Simulation summary

Calculations on InAl3P2Sb2 (Cm) (+2% biaxial strain in the (001) plane) with r2SCAN+SOC yield a theoretical smallest direct gap of 1.328 eV.
Calculations on Cs2BaCd2Se4 (C2/m, No. 12) (+1.2% uniaxial strain along [100]) with DD-RSH-CAM yield a theoretical smallest direct gap of 3.121 eV.
With GAM, we obtain for InGa2Al3P6 (P3m1, No. 156) a theoretical smallest direct gap of 1.591 eV.
Calculations on Cd2Mg4S5Se (R3m, No. 160) with PBE0 yield a theoretical smallest direct gap of 3.629 eV, a shear modulus (Hill average) of 19.43 GPa, a Young's modulus (Hill average) of 52.40 GPa, an elastic constant C11 of 86.34 GPa, an elastic constant C12 of 48.07 GPa and an elastic constant C13 of 39.60 GPa.
Experimentally, CuAlSe2 (I-42d) has a band gap of 2.67 eV (direct). With r2SCAN+D3(BJ), we obtain for chalcopyrite CuAlSe2 a theoretical smallest direct gap of 1.589 eV.
With LDA, we obtain for NaAlSe2 (C2, No. 5) (-1.2% uniaxial strain along [010]) a theoretical smallest direct gap of 2.577 eV.
With PBEsol, we obtain for SrHfF6 (Fm-3m, No. 225) a theoretical smallest direct gap of 7.309 eV.
Calculations on HfSn2S6 (P-31m, No. 162) (on the lattice of HfTi2S6) with HSE06+D3(BJ) yield a theoretical smallest direct gap of 1.962 eV.
Calculations on scheelite ZrGeO4 (-0.8% biaxial strain in the (100) plane) with LDA yield a theoretical smallest direct gap of 3.955 eV.
Calculations on GeSi2 (Imma, No. 74) (at 6 GPa) with HSE06 yield a theoretical smallest direct gap of 1.480 eV.
With evGW0@r2SCAN, we obtain for Cd6HfO8 (Fm-3m) a theoretical smallest direct gap of 1.323 eV.
Calculations on MgCd2BeSSe3 (Pm, No. 6) with r²SCAN yield a theoretical smallest direct gap of 1.657 eV.
Calculations on KLaTi2O6 (Imm2) with RS-DDH yield a theoretical smallest direct gap of 3.494 eV.
With BEEF-vdW, we obtain for GaAl2BAs4 (Pmm2, No. 25) (on the lattice of GaAl2BP4) a theoretical smallest direct gap of 0.725 eV.
With DD-PBE0, we obtain for Rb2AuH (R-3m, No. 166) a theoretical smallest direct gap of 3.739 eV.
Calculations on CsRbS2 (Pmc21) with DD-RSH-CAM yield a theoretical smallest direct gap of 4.181 eV.
With DD-r2SCANH, we obtain for K2CaCdSb2 (P-4m2) (+2.4% uniaxial strain along [100]) a theoretical smallest direct gap of 1.585 eV.
With evGW0@r2SCAN, we obtain for YAgOTe (R-3m, No. 166) a theoretical smallest direct gap of 1.041 eV.
As measured, unstrained SiO2 (P42/mnm) has an optical gap of 8.75 eV (single crystal, 290 K, optical absorption threshold). With EV93, we obtain for low cristobalite (SiO2) (+2% biaxial strain in the (100) plane) a theoretical smallest direct gap of 5.741 eV.
With r²SCAN, we obtain for ZnAgGaSe2S (P1, No. 1) a theoretical smallest direct gap of 0.904 eV.
With LDA, we obtain for ordered Ge0.5Si0.5C (P-4m2, No. 115) (at 10 GPa) a theoretical smallest direct gap of 1.840 eV.
With HSE06, we obtain for GeIBr (C2/m) a theoretical smallest direct gap of 2.737 eV.
With HSE06+D3, we obtain for ordered Si0.5Ge0.5Cl2 (Pmn2_1, No. 31) (+3% biaxial strain in the (100) plane) a theoretical smallest direct gap of 2.995 eV, an energy relative to the unstrained cell of 1.340 meV/atom and a mean in-plane stress, positive in tension of 0.292 GPa.
Calculations on ordered Hg0.25Cd0.25Zn0.5Te (P-4m2, No. 115) with mTASK yield a theoretical smallest direct gap of 1.494 eV.
With HSE06, we obtain for La2Hf2O7 (C2/m) a theoretical smallest direct gap of 5.843 eV.
Experiment gives unstrained CdS (P63mc) a band gap of 2.42 eV (bulk). With PBEsol+D3, we obtain for rock-salt CdS (+0.5% uniaxial strain along [111]) (remark: doubtful: the gap is so narrow that the bands may be crossed or inverted) a theoretical smallest direct gap of 2.013 eV.
Calculations on Rb2BiSbO4 (C2, No. 5) (-3% uniaxial strain along [100]) with RS-DDH+SOC yield a theoretical smallest direct gap of 3.854 eV.
Calculations on CuInSiTe4 (I-4, No. 82) with r²SCAN yield a theoretical smallest direct gap of 1.363 eV.
Calculations on PdP2O6 (Pmna) (+1.5% uniaxial strain along [100]) with r2SCANh yield a theoretical smallest direct gap of 3.294 eV.
With HSE06, we obtain for ordered Rb0.5Na0.5MgBi (P4mm, No. 99) a theoretical smallest direct gap of 0.699 eV.
With vdW-DF3-opt1, we obtain for layered hexagonal MgMoN2 a theoretical smallest direct gap of 1.637 eV.
With HSEsol, we obtain for AgZn2AlTe4 (I-42m) (at 1.5 GPa) a theoretical smallest direct gap of 2.152 eV.